Calculated properties

optB88-vdW predicts that MoS6W2 (#187) (remark: doubtful: it includes the strain energy of another functional's geometry) has an energy of formation of -1.0 eV/atom.
r2SCAN predicts that AlIn6Sb7 (#160) (-0.75% uniaxial strain along [1-100]) has a mean transverse strain of 0.201 %.
MACE-MPA-0 (machine-learned potential) gives B4Fe3Mo (#9) an energy of formation of -0.3 eV/atom.
r2SCAN+D3(BJ) predicts that Re3S5TaTe3 (#156) has an energy of formation of -0.4 eV/atom.
PET-OMat-S (machine-learned potential) gives SrMg2Pt (Cmcm) a shear modulus (Hill average) of 22.07 GPa, a Young's modulus (Hill average) of 56.03 GPa, a Poisson's ratio (Hill average) of 0.269, a longitudinal speed of sound in a polycrystal of 3.580 km/s, a transverse speed of sound in a polycrystal of 2.012 km/s and an elastic Debye temperature of 227.3 K.
PBEsol predicts that AgAuBaGe2 (#119) has a volume of 22 Å³/atom.
r2SCAN+SOC gives B4Mo3V (#2) a density of states within about 0.4 eV of the Fermi level of 0.479 states/eV per atom.
PBEsol predicts that CoIr (#141) has a net moment of 0.4 μB/atom.
vdW-DF2 gives F6FeNb (#225) (spins alternating (111) planes) a net moment of 0.0 μB/atom.
PBEsol gives B2 iron monoaluminide (+1% uniaxial strain along [110]) a density of states within about 0.2 eV of the Fermi level of 1.103 states/eV per atom, a mean Fermi velocity of 3.138 10⁵ m/s, a spin polarisation near the Fermi level of -73.38 %, a largest spin moment on one atom of 0.726 μB, an energy relative to the unstrained cell of 1.019 meV/atom and a uniaxial stress, positive in tension of 2.795 GPa. Measurements on unstrained FeAl (Pm-3m) find an ordered moment of 0 μB (for Fe).
r2SCAN gives OTi6 (#163) (-2% biaxial strain in the (0001) plane) a lattice constant a of 5.007 Å, a lattice constant c of 9.569 Å, a density of 4.847 g/cm³, a mean distance to the nearest neighbour of 2.078 Å, a shortest distance from O to its first shell of neighbours of 2.078 Å and a longest distance from O to its first shell of neighbours of 2.078 Å. As measured, unstrained OTi6 (P-31c) has a = 5.14, c = 9.48 Å (diffraction).
mBEEF predicts that Mg2SSe (#115) has a mean electron mass of 0.30 m_e.
r2SCAN gives γ-titanium aluminide (#123) a density of 3.871 g/cm³, a mean distance to the nearest neighbour of 2.814 Å, a lattice constant a of 2.814 Å, a lattice constant c of 4.054 Å and a mean distance from the Al site to its 12 nearest neighbours of 2.832 Å. Experiment gives TiAl (tetragonal P4/mmm) a = 2.826, c = 4.074 Å (phase in multiphase Dy-doped Ti-Al alloy, XRD Rietveld refinement). Experiment gives TiAl (γ, L1_0, P4/mmm) a density of 3.837 g/cm³.
SCAN predicts that BN2Sc (#160) has a calculated smallest direct gap of 2.962 eV.
r2SCAN gives AgMgSe4Zn2 (#42) a density of states within about 0.4 eV of the Fermi level of 0.504 states/eV per atom.
LAK gives CCr2Ni2 (#166) a density of states within about 0.2 eV of the Fermi level of 1.298 states/eV per atom.
PBEsol gives BiGa4Nb4Sb3 (#107) (on the lattice of Nb4Si4BiSb3) a density of states within about 0.4 eV of the Fermi level of 0.468 states/eV per atom.
DD-r2SCANH gives C4H12F4O2S2Sn2 (#2) a calculated smallest direct gap of 7.380 eV.
AM05 predicts that WSTe (F-43m) has a volume of 22 Å³/atom.
r2SCAN predicts that Li4Sr4Bi3Sb (I4mm) (+1.5% uniaxial strain along [100]) (remark: doubtful) has a mean electron mass of 0.54 m_e.
DD-RSH-CAM gives PbPdSe2O6 (C2/c) a calculated smallest direct gap of 5.112 eV.
PBEsol+U predicts that cubic perovskite TlNiF3 (Pm-3m) has a net moment of 0.0 μB/atom. As measured, TlNiF3 (6H, P63/mmc) has a saturation moment per atom of 0.084 μB (77 K).
rVV10 gives C10H12N2 (#2) a calculated band gap of 2.8 eV.
PBEsol predicts that As4Ga6InP3 (#160) (+2% biaxial strain in the (0001) plane) has an energy relative to the unstrained cell of 8.352 meV/atom and a mean in-plane stress, positive in tension of 3.016 GPa.
optPBE-vdW gives CoGaLuO4 (#8) a net moment of 0.0 μB/atom.
PET-OMAD-S (machine-learned potential) gives PtSTe (F-43m) a shear modulus (Hill average) of 22.18 GPa, a Young's modulus (Hill average) of 58.88 GPa, an elastic constant C11 of 79.84 GPa, an elastic constant C12 of 45.34 GPa, an elastic constant C44 of 26.24 GPa and a Poisson's ratio (Hill average) of 0.327.
r2SCAN predicts that FrAgCu2S2 (C2/c) (P-1 order) has a calculated band gap of 2.0 eV.
MACE-MPA-0 (machine-learned potential) predicts that FeMn3Pt2 (#123) has an energy of formation of -0.2 eV/atom.
r2SCAN gives Co2Cr (#63) (-2% biaxial strain in the (001) plane) a volume of 10 Å³/atom.
r2SCAN gives AlHf3N (#63) a lattice constant a of 3.309 Å, a lattice constant b of 11.34 Å, a lattice constant c of 8.855 Å, a density of 11.52 g/cm³ and a mean distance to the nearest neighbour of 2.364 Å. In the lab, AlHf3N (phase not stated) shows a density of 11.2 g/cm³ (ceramic).
HSE06 gives Ag2F8RhSr (#119) a calculated band gap of 0.0 eV.
r2SCAN+rVV10 gives Sn4H8N2S2 (C2/c) (+1% biaxial strain in the (001) plane) a volume of 17 Å³/atom.